Relaxed structures from a DFT study of Co on Mo's site in MoTe2 (P63/mmc)

They can include metastable forms and reference structures, such as a clean host or a free molecule. Learned potentials proposed many of the starting structures, and made any amorphous part.

A periodic cell (CoMo17Te36, charge -1), relaxed in r2SCAN+rVV10 with forces of up to 0.16 eV/Å left:
54
Lattice="10.6266 0 0 5.3133 9.2029 0 0 0 14.1809" pbc="T T T"
Te 12.376 7.184 1.628
Te 5.338 0.998 1.72
Te 7.034 4.135 1.705
Te 8.891 7.161 1.716
Te 1.801 0.997 1.779
Te 3.503 4.092 1.784
Te 5.315 7.181 1.763
Te 8.959 1.097 1.96
Te 10.616 3.968 1.959
Co 10.857 1.908 3.537
Mo 3.593 2 3.541
Mo 6.964 2.158 3.542
Mo 5.301 5.127 3.541
Mo 8.714 5.176 3.542
Mo 12.407 5.302 3.541
Mo 7.143 8.139 3.54
Mo 10.681 8.141 3.54
Mo 14.063 8.062 3.542
Te 8.961 1.1 5.122
Te 10.618 3.969 5.12
Te 1.802 0.995 5.303
Te 3.503 4.093 5.299
Te 5.314 7.179 5.32
Te 5.338 0.997 5.361
Te 7.034 4.138 5.377
Te 8.892 7.163 5.365
Te 12.38 7.189 5.454
Te 3.537 2.047 8.838
Te 10.623 2.046 8.836
Te 7.08 2.05 8.84
Te 5.302 5.116 8.835
Te 8.847 5.11 8.839
Te 12.388 5.11 8.835
Te 7.079 8.18 8.839
Te 10.622 8.186 8.843
Te 14.167 8.187 8.836
Mo 1.771 1.028 10.632
Mo 5.316 1.034 10.636
Mo 8.859 1.034 10.633
Mo 3.538 4.098 10.633
Mo 7.079 4.099 10.634
Mo 10.624 4.093 10.633
Mo 5.313 7.164 10.633
Mo 8.855 7.16 10.634
Mo 12.402 7.161 10.631
Te 3.536 2.048 12.43
Te 7.084 2.05 12.43
Te 10.624 2.046 12.428
Te 5.301 5.116 12.431
Te 8.849 5.109 12.429
Te 12.388 5.112 12.429
Te 7.08 8.182 12.428
Te 10.625 8.182 12.424
Te 14.165 8.187 12.428

A periodic cell (CoMo17Te36, charge -1, net moment 2 μB), relaxed in r2SCAN+rVV10:
54
Lattice="10.6266 0 0 5.3133 9.2029 0 0 0 14.1809" pbc="T T T"
Te 5.314 0.996 1.661
Te 7.092 4.106 1.748
Te 5.329 7.148 1.735
Te 8.895 7.187 1.689
Te 12.369 7.178 1.679
Te 3.539 4.092 1.774
Te 1.723 1.042 1.902
Te 8.915 1.058 1.934
Te 10.617 4.042 1.889
Mo 3.672 2.014 3.542
Mo 6.927 2.058 3.542
Co 10.661 2.07 3.542
Mo 5.328 5.124 3.542
Mo 8.802 5.235 3.542
Mo 12.425 5.232 3.542
Mo 14.125 8.038 3.541
Mo 7.142 8.06 3.542
Mo 10.63 8.199 3.541
Te 1.722 1.042 5.184
Te 8.915 1.058 5.151
Te 10.617 4.042 5.192
Te 3.539 4.093 5.31
Te 7.094 4.106 5.334
Te 5.328 7.146 5.349
Te 5.312 0.994 5.422
Te 8.894 7.188 5.394
Te 12.371 7.181 5.404
Te 3.537 2.043 8.836
Te 7.084 2.045 8.838
Te 10.624 2.044 8.835
Te 5.31 5.11 8.834
Te 8.853 5.11 8.837
Te 12.396 5.107 8.835
Te 7.08 8.181 8.837
Te 10.627 8.183 8.843
Te 14.17 8.181 8.835
Mo 1.771 1.028 10.632
Mo 5.316 1.032 10.634
Mo 8.862 1.027 10.632
Mo 3.545 4.093 10.632
Mo 7.086 4.096 10.633
Mo 10.629 4.091 10.632
Mo 5.316 7.16 10.632
Mo 8.857 7.161 10.632
Mo 12.406 7.158 10.631
Te 3.537 2.045 12.43
Te 7.086 2.045 12.428
Te 10.624 2.044 12.429
Te 5.31 5.11 12.43
Te 8.853 5.11 12.428
Te 12.395 5.108 12.428
Te 7.081 8.181 12.427
Te 10.629 8.178 12.422
Te 14.169 8.18 12.427

A periodic cell (CoMo17Te36, charge -1, net moment 4 μB), relaxed in r2SCAN+rVV10 with forces of up to 0.27 eV/Å left:
54
Lattice="10.6266 0 0 5.3133 9.2029 0 0 0 14.1809" pbc="T T T"
Te 8.914 7.193 1.616
Te 5.292 0.993 1.668
Te 12.357 7.157 1.665
Te 3.537 4.092 1.765
Te 7.118 4.092 1.787
Te 5.326 7.184 1.788
Te 1.722 1.008 1.876
Te 8.935 1.066 1.913
Te 10.59 4.063 1.878
Mo 3.621 2.017 3.541
Mo 6.93 1.98 3.541
Co 10.706 2.096 3.542
Mo 5.314 5.112 3.542
Mo 12.414 5.204 3.544
Mo 8.841 5.332 3.544
Mo 7.261 8.059 3.541
Mo 14.03 8.072 3.542
Mo 10.621 8.178 3.542
Te 1.722 1.007 5.206
Te 8.935 1.065 5.17
Te 10.591 4.062 5.208
Te 3.538 4.09 5.321
Te 7.117 4.089 5.296
Te 5.327 7.184 5.297
Te 5.292 0.993 5.413
Te 12.357 7.158 5.42
Te 8.912 7.196 5.468
Te 3.535 2.045 8.833
Te 7.086 2.045 8.834
Te 10.624 2.043 8.837
Te 5.31 5.11 8.834
Te 8.853 5.109 8.835
Te 12.395 5.108 8.832
Te 7.079 8.181 8.835
Te 14.169 8.181 8.833
Te 10.627 8.182 8.85
Mo 1.773 1.025 10.633
Mo 5.314 1.037 10.633
Mo 8.857 1.024 10.632
Mo 3.541 4.091 10.632
Mo 7.086 4.092 10.633
Mo 10.628 4.093 10.631
Mo 5.314 7.16 10.631
Mo 8.85 7.156 10.632
Mo 12.409 7.154 10.632
Te 3.536 2.045 12.433
Te 7.086 2.044 12.431
Te 10.624 2.044 12.427
Te 5.31 5.111 12.43
Te 8.853 5.108 12.429
Te 12.394 5.107 12.43
Te 7.08 8.18 12.428
Te 10.628 8.181 12.415
Te 14.17 8.181 12.43

A periodic cell (CoMo17Te36, charge +1), relaxed in r2SCAN+rVV10:
54
Lattice="10.6266 0 0 5.3133 9.2029 0 0 0 14.1809" pbc="T T T"
Te 8.89 7.181 1.647
Te 5.317 1.01 1.706
Te 7.075 4.106 1.708
Te 5.322 7.141 1.701
Te 12.38 7.168 1.709
Te 3.539 4.095 1.766
Te 1.728 0.984 1.881
Te 8.987 1.096 1.945
Te 10.57 4.08 1.872
Mo 3.603 2.026 3.54
Mo 6.98 2.112 3.544
Co 10.771 2.138 3.538
Mo 5.346 5.133 3.543
Mo 12.404 5.174 3.541
Mo 8.713 5.255 3.542
Mo 7.131 7.982 3.542
Mo 14.18 8.048 3.54
Mo 10.614 8.18 3.541
Te 8.989 1.096 5.138
Te 1.727 0.983 5.199
Te 10.571 4.08 5.208
Te 3.538 4.092 5.316
Te 5.314 1.008 5.377
Te 7.075 4.107 5.377
Te 5.32 7.139 5.381
Te 8.89 7.181 5.436
Te 12.382 7.168 5.373
Te 3.535 2.042 8.837
Te 7.082 2.044 8.841
Te 10.623 2.041 8.84
Te 5.305 5.107 8.844
Te 8.85 5.108 8.841
Te 12.393 5.107 8.836
Te 7.079 8.18 8.843
Te 10.627 8.183 8.848
Te 14.166 8.18 8.84
Mo 1.771 1.027 10.634
Mo 5.314 1.034 10.633
Mo 8.859 1.027 10.633
Mo 3.538 4.089 10.633
Mo 7.085 4.092 10.634
Mo 10.628 4.09 10.631
Mo 5.314 7.16 10.632
Mo 8.856 7.16 10.632
Mo 12.405 7.156 10.632
Te 3.535 2.043 12.429
Te 7.083 2.044 12.427
Te 10.623 2.043 12.426
Te 5.304 5.108 12.422
Te 8.852 5.108 12.423
Te 12.392 5.106 12.427
Te 7.08 8.178 12.424
Te 10.628 8.179 12.417
Te 14.166 8.179 12.426

A periodic cell (CoMo17Te36, charge +1, net moment 2 μB), relaxed in r2SCAN+rVV10:
54
Lattice="10.6266 0 0 5.3133 9.2029 0 0 0 14.1809" pbc="T T T"
Te 5.329 1.017 1.711
Te 7.064 4.111 1.716
Te 5.318 7.128 1.712
Te 8.882 7.176 1.701
Te 12.394 7.176 1.71
Te 3.523 4.085 1.756
Te 10.587 4.064 1.848
Te 1.719 1.009 1.856
Te 8.992 1.099 1.928
Mo 3.585 2.021 3.541
Mo 7.003 2.107 3.543
Co 10.767 2.139 3.541
Mo 5.308 5.109 3.542
Mo 8.759 5.185 3.543
Mo 12.393 5.164 3.542
Mo 7.094 8.056 3.54
Mo 14.183 8.071 3.541
Mo 10.641 8.192 3.542
Te 1.718 1.008 5.227
Te 8.993 1.098 5.156
Te 10.588 4.062 5.235
Te 3.524 4.084 5.328
Te 5.328 1.016 5.373
Te 7.064 4.109 5.369
Te 5.319 7.128 5.371
Te 8.882 7.176 5.383
Te 12.396 7.177 5.373
Te 3.535 2.04 8.837
Te 7.084 2.042 8.839
Te 10.624 2.042 8.841
Te 5.306 5.108 8.844
Te 8.851 5.109 8.839
Te 12.392 5.108 8.837
Te 7.08 8.18 8.841
Te 10.626 8.18 8.846
Te 14.167 8.18 8.839
Mo 1.772 1.026 10.634
Mo 5.316 1.032 10.632
Mo 8.859 1.026 10.633
Mo 3.538 4.089 10.632
Mo 7.087 4.091 10.632
Mo 10.627 4.092 10.63
Mo 5.314 7.162 10.633
Mo 8.856 7.16 10.632
Mo 12.405 7.158 10.632
Te 3.536 2.042 12.427
Te 7.083 2.043 12.426
Te 10.623 2.044 12.424
Te 5.305 5.108 12.42
Te 8.852 5.109 12.424
Te 12.39 5.108 12.426
Te 7.08 8.179 12.425
Te 10.625 8.18 12.418
Te 14.166 8.18 12.426

A periodic cell (CoMo17Te36, charge -3), relaxed in r2SCAN+rVV10:
54
Lattice="10.6266 0 0 5.3133 9.2029 0 0 0 14.1809" pbc="T T T"
Te 1.893 0.957 1.672
Te 5.325 0.961 1.688
Te 8.751 0.985 1.7
Te 8.922 7.044 1.748
Te 12.35 7.063 1.723
Te 3.502 4.11 1.789
Te 7.096 4.132 1.758
Te 5.325 7.174 1.776
Te 10.614 3.694 2.245
Co 10.643 1.262 3.263
Mo 3.659 2.045 3.515
Mo 6.955 2.099 3.515
Mo 7.209 8.18 3.489
Mo 14.055 8.16 3.498
Mo 5.31 5.108 3.551
Mo 10.647 8.121 3.56
Mo 8.772 5.153 3.671
Mo 12.419 5.194 3.657
Te 1.688 1.132 5.125
Te 8.957 1.167 5.101
Te 5.326 7.228 5.261
Te 5.327 0.985 5.369
Te 3.557 4.077 5.352
Te 7.023 4.091 5.389
Te 8.841 7.225 5.395
Te 12.424 7.222 5.418
Te 10.601 4.279 5.574
Te 3.537 2.044 8.837
Te 7.086 2.044 8.839
Te 10.624 2.04 8.834
Te 5.309 5.124 8.828
Te 8.845 5.111 8.818
Te 12.399 5.109 8.817
Te 7.077 8.186 8.84
Te 10.627 8.179 8.838
Te 14.172 8.188 8.834
Mo 1.774 1.029 10.642
Mo 5.315 1.028 10.634
Mo 8.857 1.025 10.642
Mo 3.543 4.098 10.634
Mo 7.081 4.099 10.635
Mo 10.625 4.097 10.618
Mo 8.853 7.146 10.629
Mo 12.406 7.149 10.629
Mo 5.313 7.162 10.637
Te 7.081 2.05 12.435
Te 3.547 2.052 12.434
Te 10.625 2.051 12.437
Te 5.309 5.116 12.438
Te 8.858 5.102 12.432
Te 12.386 5.104 12.43
Te 7.089 8.175 12.434
Te 10.625 8.172 12.421
Te 14.163 8.178 12.438

A periodic cell (CoMo17Te36, charge -3, net moment 2 μB), relaxed in r2SCAN+rVV10 with forces of up to 0.12 eV/Å left:
54
Lattice="10.6266 0 0 5.3133 9.2029 0 0 0 14.1809" pbc="T T T"
Te 5.341 0.989 1.609
Te 12.386 7.212 1.636
Te 5.332 7.123 1.724
Te 8.902 7.2 1.729
Te 3.49 4.06 1.839
Te 7.097 4.098 1.752
Te 8.911 1.041 1.94
Te 1.7 1.071 1.913
Te 10.636 4.064 1.857
Mo 3.732 1.894 3.543
Mo 6.898 2.03 3.541
Co 10.593 2.131 3.542
Mo 5.34 5.122 3.542
Mo 8.837 5.202 3.544
Mo 12.354 5.333 3.543
Mo 14.124 7.994 3.542
Mo 7.099 8.083 3.54
Mo 10.702 8.249 3.543
Te 8.911 1.04 5.143
Te 1.698 1.072 5.168
Te 3.49 4.061 5.247
Te 10.635 4.066 5.23
Te 7.097 4.097 5.33
Te 5.332 7.123 5.36
Te 8.899 7.203 5.357
Te 12.387 7.214 5.449
Te 5.342 0.991 5.475
Te 3.537 2.047 8.838
Te 10.631 2.05 8.837
Te 7.1 2.052 8.846
Te 5.293 5.096 8.841
Te 8.862 5.11 8.839
Te 12.385 5.106 8.803
Te 7.082 8.178 8.838
Te 14.173 8.18 8.842
Te 10.635 8.181 8.862
Mo 1.772 1.03 10.631
Mo 5.327 1.048 10.634
Mo 8.88 1.027 10.632
Mo 3.492 4.108 10.631
Mo 7.09 4.114 10.634
Mo 10.652 4.103 10.632
Mo 5.306 7.141 10.631
Mo 8.857 7.147 10.631
Mo 12.417 7.112 10.63
Te 3.536 2.048 12.426
Te 10.631 2.048 12.427
Te 7.101 2.05 12.424
Te 5.291 5.097 12.423
Te 8.861 5.111 12.424
Te 7.083 8.178 12.424
Te 10.636 8.176 12.402
Te 14.172 8.177 12.417
Te 12.385 5.106 12.459

A periodic cell (CoMo17Te36, charge -2, net moment 1 μB), relaxed in r2SCAN+rVV10 with forces of up to 0.15 eV/Å left:
54
Lattice="10.6266 0 0 5.3133 9.2029 0 0 0 14.1809" pbc="T T T"
Te 5.35 0.987 1.617
Te 12.376 7.204 1.619
Te 7.083 4.111 1.74
Te 5.326 7.145 1.742
Te 8.908 7.186 1.729
Te 3.487 4.063 1.834
Te 8.906 1.048 1.942
Te 1.723 1.068 1.898
Te 10.642 4.043 1.879
Mo 3.728 1.904 3.541
Mo 6.898 2.058 3.541
Co 10.621 2.075 3.543
Mo 5.336 5.123 3.541
Mo 8.816 5.184 3.543
Mo 12.36 5.345 3.542
Mo 14.082 8.004 3.542
Mo 7.128 8.097 3.542
Mo 10.711 8.231 3.542
Te 8.905 1.048 5.141
Te 1.723 1.067 5.186
Te 10.643 4.043 5.205
Te 3.487 4.063 5.249
Te 7.083 4.109 5.341
Te 5.325 7.143 5.344
Te 8.907 7.187 5.356
Te 5.346 0.989 5.464
Te 12.377 7.207 5.466
Te 3.538 2.045 8.832
Te 7.09 2.046 8.836
Te 10.628 2.046 8.833
Te 5.309 5.109 8.83
Te 8.854 5.11 8.831
Te 12.395 5.108 8.831
Te 7.082 8.178 8.829
Te 10.624 8.182 8.847
Te 14.175 8.185 8.834
Mo 1.774 1.02 10.631
Mo 5.317 1.035 10.634
Mo 8.864 1.029 10.632
Mo 3.542 4.093 10.632
Mo 7.085 4.095 10.633
Mo 10.626 4.095 10.633
Mo 5.319 7.157 10.632
Mo 8.849 7.156 10.632
Mo 12.407 7.155 10.63
Te 3.537 2.045 12.432
Te 7.092 2.046 12.432
Te 10.629 2.044 12.431
Te 5.308 5.11 12.435
Te 8.853 5.111 12.434
Te 12.395 5.109 12.434
Te 7.082 8.18 12.434
Te 10.626 8.178 12.418
Te 14.173 8.183 12.426

A periodic cell (CoMo17Te36, charge -2, net moment 3 μB), relaxed in r2SCAN+rVV10:
54
Lattice="10.6266 0 0 5.3133 9.2029 0 0 0 14.1809" pbc="T T T"
Te 5.295 0.979 1.641
Te 8.914 7.191 1.613
Te 12.349 7.166 1.649
Te 3.535 4.092 1.772
Te 7.121 4.089 1.793
Te 5.327 7.191 1.793
Te 1.726 1.036 1.904
Te 8.912 1.058 1.923
Te 10.611 4.048 1.894
Mo 3.683 2.005 3.541
Mo 6.899 1.971 3.54
Co 10.659 2.068 3.541
Mo 5.318 5.117 3.542
Mo 12.426 5.249 3.542
Mo 8.84 5.333 3.542
Mo 7.268 8.052 3.541
Mo 14.016 8.058 3.543
Mo 10.611 8.18 3.542
Te 1.725 1.035 5.18
Te 8.912 1.058 5.159
Te 10.611 4.046 5.186
Te 3.535 4.092 5.312
Te 7.122 4.086 5.288
Te 5.328 7.19 5.292
Te 5.296 0.981 5.441
Te 12.348 7.166 5.437
Te 8.914 7.193 5.471
Te 3.537 2.046 8.831
Te 7.086 2.046 8.832
Te 10.625 2.045 8.838
Te 5.312 5.11 8.831
Te 8.853 5.109 8.832
Te 12.397 5.109 8.83
Te 7.08 8.181 8.831
Te 14.17 8.183 8.83
Te 10.626 8.183 8.85
Mo 1.776 1.024 10.633
Mo 5.314 1.039 10.634
Mo 8.856 1.024 10.633
Mo 3.543 4.092 10.632
Mo 7.086 4.093 10.633
Mo 10.628 4.097 10.632
Mo 5.315 7.159 10.631
Mo 8.847 7.155 10.632
Mo 12.411 7.153 10.632
Te 3.537 2.047 12.436
Te 7.087 2.045 12.434
Te 10.625 2.045 12.428
Te 5.311 5.112 12.434
Te 8.853 5.108 12.434
Te 12.396 5.109 12.434
Te 7.08 8.18 12.432
Te 10.628 8.179 12.415
Te 14.171 8.181 12.433

A periodic cell (CoMo17Te36, charge -2, net moment 5 μB), relaxed in r2SCAN+rVV10 with forces of up to 0.11 eV/Å left:
54
Lattice="10.6266 0 0 5.3133 9.2029 0 0 0 14.1809" pbc="T T T"
Te 8.898 7.194 1.629
Te 5.294 0.997 1.689
Te 12.364 7.159 1.69
Te 1.742 0.989 1.832
Te 3.532 4.088 1.766
Te 7.12 4.091 1.79
Te 10.585 4.102 1.819
Te 5.326 7.18 1.788
Te 8.934 1.064 1.875
Mo 3.6 2.02 3.541
Mo 6.97 1.982 3.542
Co 10.656 2.039 3.542
Mo 5.312 5.109 3.543
Mo 12.404 5.183 3.543
Mo 8.852 5.318 3.542
Mo 7.247 8.073 3.545
Mo 14.055 8.103 3.544
Mo 10.607 8.172 3.543
Te 8.934 1.061 5.209
Te 1.742 0.99 5.25
Te 3.531 4.088 5.319
Te 7.121 4.089 5.294
Te 10.585 4.099 5.265
Te 5.326 7.179 5.3
Te 5.295 0.999 5.394
Te 12.363 7.157 5.397
Te 8.901 7.189 5.457
Te 3.538 2.045 8.828
Te 7.086 2.047 8.83
Te 10.627 2.048 8.842
Te 5.309 5.11 8.836
Te 8.855 5.11 8.828
Te 12.395 5.111 8.823
Te 7.08 8.182 8.829
Te 14.17 8.183 8.83
Te 10.625 8.181 8.851
Mo 1.783 1.025 10.632
Mo 5.316 1.041 10.632
Mo 8.852 1.024 10.631
Mo 3.535 4.088 10.631
Mo 7.089 4.09 10.632
Mo 10.632 4.106 10.632
Mo 5.315 7.162 10.63
Mo 8.845 7.152 10.631
Mo 12.413 7.153 10.631
Te 3.539 2.045 12.437
Te 7.087 2.045 12.433
Te 10.627 2.047 12.422
Te 5.31 5.111 12.426
Te 8.854 5.109 12.436
Te 12.395 5.111 12.437
Te 7.081 8.181 12.432
Te 10.626 8.178 12.414
Te 14.172 8.181 12.432

A periodic cell (CoMo17Te36, net moment 1 μB), relaxed in r2SCAN+rVV10 with forces of up to 0.12 eV/Å left:
54
Lattice="10.6266 0 0 5.3133 9.2029 0 0 0 14.1809" pbc="T T T"
Te 5.329 1.008 1.698
Te 7.06 4.109 1.722
Te 5.317 7.124 1.715
Te 8.888 7.18 1.675
Te 12.386 7.181 1.702
Te 3.512 4.077 1.77
Te 1.731 0.992 1.876
Te 10.577 4.079 1.865
Te 9.016 1.113 1.964
Mo 3.615 2.001 3.542
Mo 6.979 2.101 3.543
Co 10.812 2.164 3.541
Mo 5.307 5.109 3.541
Mo 8.73 5.228 3.542
Mo 12.387 5.196 3.541
Mo 7.114 8.008 3.54
Mo 14.172 8.055 3.54
Mo 10.629 8.188 3.542
Te 9.016 1.112 5.119
Te 1.729 0.991 5.209
Te 10.578 4.079 5.216
Te 3.512 4.079 5.313
Te 5.327 1.006 5.385
Te 7.061 4.111 5.362
Te 5.316 7.124 5.366
Te 8.887 7.181 5.407
Te 12.388 7.182 5.381
Te 3.535 2.04 8.837
Te 7.082 2.043 8.839
Te 10.623 2.042 8.838
Te 5.304 5.106 8.84
Te 8.849 5.108 8.839
Te 12.391 5.107 8.836
Te 7.078 8.178 8.841
Te 10.626 8.182 8.846
Te 14.167 8.181 8.838
Mo 1.77 1.025 10.633
Mo 5.315 1.032 10.634
Mo 8.86 1.027 10.633
Mo 3.537 4.089 10.632
Mo 7.083 4.092 10.633
Mo 10.626 4.091 10.631
Mo 5.313 7.159 10.632
Mo 8.855 7.159 10.633
Mo 12.404 7.157 10.632
Te 3.535 2.042 12.43
Te 7.084 2.043 12.428
Te 10.623 2.043 12.427
Te 5.303 5.107 12.425
Te 8.85 5.108 12.425
Te 12.39 5.107 12.428
Te 7.078 8.177 12.425
Te 10.627 8.178 12.42
Te 14.167 8.18 12.426

A periodic cell (CoMo17Te36, net moment 3 μB), relaxed in r2SCAN+rVV10:
54
Lattice="10.6266 0 0 5.3133 9.2029 0 0 0 14.1809" pbc="T T T"
Te 5.312 1.004 1.694
Te 7.091 4.105 1.741
Te 5.327 7.15 1.733
Te 8.887 7.184 1.695
Te 12.379 7.17 1.7
Te 3.548 4.097 1.758
Te 1.716 1.036 1.874
Te 8.92 1.058 1.907
Te 10.612 4.047 1.872
Mo 3.619 2.035 3.541
Mo 6.971 2.065 3.542
Co 10.668 2.071 3.541
Mo 5.327 5.123 3.541
Mo 8.806 5.216 3.542
Mo 12.427 5.187 3.542
Mo 7.129 8.082 3.54
Mo 14.143 8.066 3.541
Mo 10.627 8.186 3.542
Te 1.717 1.035 5.209
Te 8.921 1.058 5.176
Te 10.612 4.045 5.21
Te 3.549 4.096 5.325
Te 7.092 4.104 5.341
Te 5.311 1.004 5.389
Te 5.327 7.149 5.35
Te 8.886 7.184 5.388
Te 12.381 7.171 5.385
Te 3.536 2.043 8.837
Te 7.084 2.044 8.838
Te 10.623 2.043 8.839
Te 5.311 5.11 8.84
Te 8.854 5.111 8.838
Te 12.395 5.109 8.837
Te 7.081 8.182 8.84
Te 10.627 8.181 8.844
Te 14.168 8.18 8.838
Mo 1.772 1.028 10.633
Mo 5.316 1.032 10.633
Mo 8.86 1.027 10.632
Mo 3.544 4.092 10.632
Mo 7.089 4.093 10.633
Mo 10.629 4.093 10.632
Mo 5.316 7.162 10.633
Mo 8.857 7.161 10.633
Mo 12.405 7.158 10.633
Te 3.538 2.044 12.428
Te 7.084 2.044 12.428
Te 10.623 2.044 12.426
Te 5.311 5.11 12.425
Te 8.854 5.11 12.426
Te 12.394 5.108 12.427
Te 7.082 8.181 12.426
Te 10.627 8.18 12.421
Te 14.168 8.181 12.427

A periodic cell (CoMo17Te36, charge +2, net moment 1 μB), relaxed in r2SCAN+rVV10:
54
Lattice="10.6266 0 0 5.3133 9.2029 0 0 0 14.1809" pbc="T T T"
Te 5.317 1.017 1.718
Te 7.077 4.106 1.703
Te 5.324 7.138 1.696
Te 8.887 7.178 1.663
Te 12.388 7.164 1.713
Te 3.549 4.095 1.756
Te 1.717 0.996 1.876
Te 8.977 1.089 1.925
Te 10.576 4.064 1.863
Mo 3.581 2.041 3.543
Mo 6.998 2.116 3.547
Co 10.74 2.127 3.541
Mo 5.346 5.13 3.541
Mo 8.731 5.227 3.542
Mo 12.409 5.153 3.539
Mo 7.115 8.009 3.538
Mo 14.188 8.057 3.536
Mo 10.62 8.182 3.541
Te 1.711 0.997 5.211
Te 8.979 1.086 5.158
Te 10.578 4.07 5.214
Te 3.546 4.101 5.325
Te 5.313 1.018 5.366
Te 7.079 4.109 5.383
Te 5.322 7.138 5.383
Te 8.885 7.182 5.418
Te 12.387 7.168 5.367
Te 3.535 2.04 8.842
Te 7.082 2.041 8.843
Te 10.625 2.04 8.842
Te 5.306 5.111 8.849
Te 8.852 5.11 8.841
Te 12.393 5.108 8.838
Te 7.08 8.181 8.846
Te 10.624 8.184 8.85
Te 14.168 8.18 8.842
Mo 1.772 1.027 10.638
Mo 5.316 1.032 10.636
Mo 8.861 1.028 10.633
Mo 3.539 4.09 10.633
Mo 7.09 4.091 10.631
Mo 10.629 4.091 10.627
Mo 5.315 7.164 10.636
Mo 8.856 7.16 10.634
Mo 12.405 7.158 10.63
Te 3.536 2.042 12.428
Te 7.084 2.043 12.425
Te 10.622 2.045 12.424
Te 5.308 5.106 12.417
Te 8.854 5.107 12.421
Te 12.389 5.107 12.423
Te 7.081 8.178 12.425
Te 10.627 8.177 12.415
Te 14.163 8.18 12.424

A periodic cell (CoMo17Te36, charge +1), relaxed in r2SCAN+rVV10 with forces of up to 0.23 eV/Å left:
54
Lattice="10.6266 0 0 5.3133 9.2029 0 0 0 14.1809" pbc="T T T"
Te 8.888 7.198 1.649
Te 5.318 1.025 1.694
Te 3.539 4.118 1.733
Te 7.054 4.138 1.679
Te 5.333 7.18 1.702
Te 12.391 7.188 1.686
Te 1.756 1.018 1.814
Te 8.968 1.135 1.917
Te 10.567 4.054 1.891
Co 10.813 2.041 3.519
Mo 3.584 2.054 3.517
Mo 6.968 2.156 3.523
Mo 5.332 5.145 3.522
Mo 12.427 5.194 3.519
Mo 8.689 5.255 3.523
Mo 7.14 8.087 3.527
Mo 14.175 8.097 3.522
Mo 10.633 8.182 3.522
Te 8.972 1.135 5.126
Te 10.569 4.055 5.148
Te 1.762 1.034 5.23
Te 5.315 1.025 5.346
Te 3.537 4.117 5.306
Te 5.329 7.179 5.346
Te 7.056 4.137 5.368
Te 8.893 7.197 5.399
Te 12.391 7.183 5.359
Te 3.55 2.039 8.824
Te 7.097 2.041 8.825
Te 10.637 2.038 8.826
Te 5.319 5.106 8.831
Te 8.866 5.104 8.825
Te 12.407 5.104 8.823
Te 7.093 8.176 8.827
Te 10.642 8.179 8.833
Te 14.179 8.176 8.824
Mo 1.786 1.022 10.619
Mo 5.329 1.03 10.619
Mo 8.873 1.022 10.618
Mo 3.551 4.087 10.619
Mo 7.101 4.089 10.618
Mo 10.642 4.087 10.616
Mo 5.327 7.16 10.618
Mo 8.87 7.155 10.617
Mo 12.42 7.152 10.619
Te 3.55 2.039 12.414
Te 7.098 2.041 12.411
Te 10.637 2.039 12.409
Te 5.319 5.106 12.406
Te 8.867 5.104 12.409
Te 12.404 5.103 12.414
Te 7.094 8.174 12.409
Te 10.641 8.176 12.402
Te 14.18 8.176 12.413

A periodic cell (CoMo17Te36, net moment 1 μB), relaxed in r2SCAN+rVV10 with forces of up to 0.11 eV/Å left:
54
Lattice="10.6266 0 0 5.3133 9.2029 0 0 0 14.1809" pbc="T T T"
Te 5.281 1.024 1.686
Te 3.541 4.126 1.747
Te 5.308 7.176 1.737
Te 8.87 7.208 1.7
Te 12.345 7.19 1.685
Te 7.084 4.125 1.753
Te 8.851 1.048 1.895
Te 1.661 1.091 1.923
Te 10.615 4.049 1.903
Mo 3.64 2.093 3.547
Mo 6.932 2.076 3.548
Co 10.52 2.062 3.546
Mo 5.302 5.141 3.545
Mo 8.8 5.239 3.547
Mo 12.46 5.234 3.545
Mo 7.109 8.099 3.545
Mo 14.104 8.06 3.547
Mo 10.611 8.217 3.546
Te 8.852 1.045 5.2
Te 1.664 1.094 5.166
Te 10.613 4.049 5.19
Te 3.541 4.13 5.346
Te 7.084 4.127 5.341
Te 5.279 1.024 5.408
Te 5.311 7.175 5.355
Te 8.869 7.209 5.392
Te 12.346 7.19 5.407
Te 3.528 2.047 8.843
Te 7.074 2.046 8.842
Te 10.613 2.045 8.842
Te 5.305 5.113 8.844
Te 8.846 5.113 8.842
Te 12.387 5.111 8.842
Te 7.071 8.185 8.843
Te 10.616 8.187 8.849
Te 14.16 8.182 8.842
Mo 1.761 1.031 10.637
Mo 5.307 1.035 10.638
Mo 8.85 1.028 10.637
Mo 3.537 4.097 10.636
Mo 7.082 4.095 10.637
Mo 10.621 4.093 10.636
Mo 5.309 7.164 10.637
Mo 8.848 7.164 10.637
Mo 12.395 7.161 10.635
Te 3.527 2.049 12.431
Te 7.076 2.046 12.433
Te 10.613 2.046 12.431
Te 5.305 5.112 12.43
Te 8.847 5.112 12.431
Te 12.386 5.111 12.429
Te 7.072 8.184 12.43
Te 10.618 8.182 12.424
Te 14.159 8.181 12.43
